Simulation summary

1. L10 AuAg [P4/mmm], -1.5% uniaxial strain along [100]: PBE+D3(BJ) (remark: without LO-TO splitting) highest-frequency Γ mode without LO–TO splitting 170 cm-1
2. ε-GaSe: PBE+D3 calculated energy gap 0.7 eV; vs experimental value: band gap = 2.0 eV (300 K)